Calculated properties

G₀W₀@r²SCAN, plus r²SCAN's shift by spin-orbit coupling gives SrBi$_2$O$_6$ (P$\bar{3}$1m) (on the r2SCAN structure) a calculated smallest valence-to-conduction band separation at the same k-point of 3.34 eV.

r²SCAN+D4 gives C14 TiCr2 (P63/mmc) a single-crystal elastic constant C33 of 312 GPa, a single-crystal elastic constant C44 of 58.7 GPa and a single-crystal elastic constant C66 of 93.3 GPa.

Experimentally, CsBi4Te6 (C2/m) has a volume of 36.49 Å³/atom (293 K, diffraction). r²SCANh predicts that cesium bismuth telluride (C2/m) has a cell volume per atom of 38 Å^3/atom.

optB88-vdW predicts that Cs2Hg3I8 (Cm) has a formation energy of -0.7 eV/atom.

Measurements on TiTe2 (P-3m1) find a = 3.782, c = 6.552 Å (hexagonal). PBEsol predicts that 1T-TiTe2 (P-3m1) has an a-axis length of 3.699 angstrom and a cell parameter along the c axis of 6.430 angstrom.

vdW-DF3-opt2 predicts that lanthanum tetraboride (P4/mbm) has a formation energy of -0.6 eV/atom.

Experiment gives AgF (Fm-3m) a = 4.93 Å (NaCl type). HSE06+D3 predicts that rock-salt silver monofluoride (Fm$\bar{3}$m) has an a-axis length of 4.926 angstrom.

When MnCO3 (R-3c) is measured, the bulk modulus is 108 GPa (compression equation of state). AM05 gives calcite-type manganese(II) carbonate a bulk modulus K of 101 GPa.

Measurements on ZnGeP2 (I-42d) find an electronic permittivity of 10.07 (chalcopyrite). revPBE predicts that chalcopyrite ZGP (I$\bar{4}$2d) has an optical permittivity ε$_{opt}$ of 12.1.

As measured, MnCl2 (R-3m) has a = 3.711, c = 17.59 Å (scacchite, 298 K, X-ray diffraction). HSE06 predicts that scacchite (manganese dichloride) has an a-axis length of 3.715 angstrom and a cell parameter along the c axis of 19.895 angstrom.

r²SCAN+D3 gives yttrium tritelluride (Cmcm) a cell volume per atom of 30 Å^3/atom.

PBE+D3 gives Rh$_2$VSn (I4/mmm) a magnetization M of 0.3 μB/atom.

In the lab, NbN (Fm-3m) shows a = 4.388 Å (fcc). HSE06+D3 predicts that δ-niobium mononitride has an a-axis length of 4.336 angstrom.

As measured, NaNbO3 (Pbcm) has a formation enthalpy of -1287 kJ/mol (orthorhombic, 298 K). r2SCAN predicts that P-phase sodium niobium oxide (Pbcm) has a formation energy of -2.7 eV/atom.

As measured, FeSb2S4 (Pnma) has a formation enthalpy of -256.2 kJ/mol (298.15 K, critical compilation of equilibrium and calorimetric data). PBE+D3 gives berthierite (FeSb$_2$S$_4$) a formation energy of -0.3 eV/atom.

As measured, NiPS3 (C2/m) has a = 5.812 Å (on the paper's own axes). revPBE gives nickel thiophosphate (C2/m) (remark: it relaxed far from the starting structure) an a-axis length of 5.884 angstrom, a unit-cell parameter b of 10.193 angstrom, a cell parameter along the c axis of 9.521 angstrom and a lattice angle β of 109.23 °.

Measurements on Sn (Fd-3m) find a C11 of 69 GPa (cubic, single crystal) and a C12 of 29.3 GPa (inelastic neutron scattering). Measurements on Sn (I41/amd) find a Poisson's ratio of 0.36. Measurements on Sn (tetragonal, I41/amd) find a shear modulus of 18.4 GPa. Measurements on Sn (β, I41/amd) find a Young's modulus of 50 GPa (298 K). r²SCANh predicts that gray tin (tin) has a rigidity modulus μ of the isotropic aggregate of 27.9 GPa, a polycrystalline elastic modulus E of 69.4 GPa, a Poisson's ratio of a randomly oriented polycrystal of 0.244, a single-crystal elastic constant C11 of 71.6 GPa, a single-crystal elastic constant C12 of 32.0 GPa and a single-crystal elastic constant C13 of 32.0 GPa.

As measured, FeTe2 (Pnnm) has a volume of 21.44 Å³/atom (diffraction). vdW-DF-cx gives marcasite FeTe2 (Pnnm) a cell volume per atom of 21 Å^3/atom.

HSE06, corrected for spin-orbit coupling gives cubic Laves phase HfZn$_2$ a formation energy of -0.2 eV/atom.

Measurements on CdIn2Te4 (I-4) find a = 6.205, c = 12.41 Å (defect chalcopyrite, 298 K). HSE06 gives defect chalcopyrite cadmium indium telluride an a-axis length of 6.364 angstrom and a cell parameter along the c axis of 12.540 angstrom.

As measured, CaTa2O6 (Pnma) has a = 11.068, b = 7.505, c = 5.378 Å (diffraction, on the paper's own axes). BLYP predicts that aeschynite-type calcium metatantalate has an a-axis length of 11.331 angstrom, a unit-cell parameter b of 7.624 angstrom and a cell parameter along the c axis of 5.468 angstrom.

rev-vdW-DF2 predicts that hexagonal chromium monohydride has a magnetization M of 0.0 μB/atom.

Experiment gives InSb (F-43m) a C44 of 30.2 GPa (single crystal, 300 K). r²SCAN+D3 predicts that zinc-blende InSb (F-43m) has a single-crystal elastic constant C33 of 65.5 GPa, a single-crystal elastic constant C44 of 30.2 GPa and a single-crystal elastic constant C66 of 30.2 GPa.

As measured, Na2SrGeS4 (R3c) has a volume of 23.15 Å³/atom (296 K, diffraction). revPBE predicts that Na2SrGeS4 (R3c) has a cell volume per atom of 25 Å^3/atom.